Simulation summary

SnGe4Se5 in Cm (-3% biaxial strain in the (001) plane, other dimensions held) was studied in PBEsol, where its energy difference ΔE with respect to the unstrained lattice equals 18.54 meV/atom and its average in-plane normal stress (+ tensile, − compressive) equals -4.514 GPa.
Within PBEsol, CdZnSSe in P3m1 (+2.4% axial strain in the [0001] direction) is found to have a unit cell dimension a of 3.980 angstrom, a lattice constant c of 6.877 angstrom, a crystal density of 5.085 g/cm^3, a mean distance to the closest neighbouring atom of 2.449 angstrom, a shortest center-to-vertex distance in the S coordination polyhedron of 2.405 angstrom and a longest S–neighbour distance in the first coordination sphere of 2.526 angstrom.
Within PBEsol, Pd in Cmcm is found to have a cell volume per atom of 15.3 Å3/atom. Experiment gives Pd (Fm-3m) a volume of 14.75 Å³/atom (diffraction).
Within r²SCAN+D3(BJ), Cs$_{2}$CdF$_{2}$Cl$_{2}$ in P4/mmm is found to have a cell volume per atom of 28.2 Å3/atom.
orthorhombic perovskite BaTiO$_{3}$ ((001) in-plane biaxial strain of +1.2%) was studied in PBEsol, where its reciprocal of the direction-averaged inverse hole effective mass equals 1.206 m₀, its energy difference ΔE with respect to the unstrained lattice equals 3.628 meV/atom and its average in-plane normal stress (+ tensile, − compressive) equals 3.942 GPa.
Ru2CoSn in Fm-3m was studied in PBE (remark: doubtful: the run may have ended in a false, metastable or unconverged electronic or spin state), where its magnetic moment per atom equals 0.00 μB/atom.
Within Tersoff (force field), 4H-SiC in P6$_{3}$mc (under an applied pressure of 10 GPa) is found to have a cell volume per atom of 9.9 Å3/atom. In the lab, SiC (27-layer polytype, R3m) at ambient pressure shows a volume of 10.34 Å³/atom (diffraction).
Within PBEsol, Ba$_{2}$ZrSnO$_{6}$ in P4/mmm (-3% [001] uniaxial strain, lateral dimensions fixed) is found to have a uniaxial stress (tension positive) of -10.72 GPa.